Simulation summary

## HfFe2BaO6 [R32, #155]
GGA-PBEsol results
average DOS within approximately ±0.2 eV of the Fermi level: 0.434 states/eV per atom
largest atomic spin magnetic moment: 2.646 μ_B

## high quartz (SiO2), biaxially strained by -1.5% in the (10-10) plane
GGA-PBEsol results
calculated direct gap Eg,dir: 5.755 eV
expt.: unstrained SiO2 (P42/mnm): optical gap = 8.75 eV (single crystal, 290 K, optical absorption threshold)

## Ge2InGa3S8 [C222, #21]
GGA-PBE results
formation energy per atom: -0.33 eV/atom

## Ni6GaAl [P4/mmm], -1% biaxial strain in the (001) plane
PET-OMat-S (machine-learned potential) results
total energy per atom referenced to zero strain: 1.484 meV per atom
average in-plane stress (tensile positive): -2.162 GPa

## NbZrSr2O6 [P4/mmm, #123], at 3 GPa
GGA-PBE results
volumetric strain: -1.776 %

## β-InSe [P63/mmc]
LDA results
remark: without LO-TO splitting
highest optical phonon frequency at Γ: 229 cm⁻¹
expt.: highest zone-centre phonon = 227 cm⁻¹ (micro-Raman at room temperature)

## defect chalcopyrite Ga2CdSe4, biaxially strained by -0.5% in the (001) plane
GGA-PBEsol results
calculated direct gap Eg,dir: 1.262 eV
expt.: unstrained Ga2CdSe4 (thiogallate, I-4): smallest direct gap = 2.32 eV (300 K, allowed transition, optical)

## wurtzite AlSb [P63mc]
r2SCAN+D3(BJ) results
lowest Γ-point phonon frequency excluding acoustic modes (imaginary reported as negative): 50.33 cm⁻¹
mean high-frequency relative permittivity: 9.974
expt.: AlSb (cubic, F-43m): electronic permittivity = 10.24